Computed values

AlSb (space group F-43m), at 3 GPa
functional: GGA-PBEsol
remark: without LO-TO splitting
top zone-centre optical mode: 330 cm-1
expt.: AlSb (F-43m) at ambient pressure: highest zone-centre phonon 319 cm⁻¹ (infrared reststrahlen reflectivity)

PdRhIn2 (space group Fm-3m)
functional: LDA
average volume per atom: 16.2 A^3/atom

ε-Fe2N-type divanadium carbide
functional: PET-OMat-S (machine-learned potential)
remark: without LO-TO splitting
top zone-centre optical mode: 697 cm-1

α-gallium oxide (space group R-3c), +4.5% uniaxial strain along [1-100]
functional: PBEsol+D3(BJ)
calculated band gap Eg: 2.53 eV
expt.: unstrained Ga2O3 (α, corundum, R-3c): band gap 5.1 eV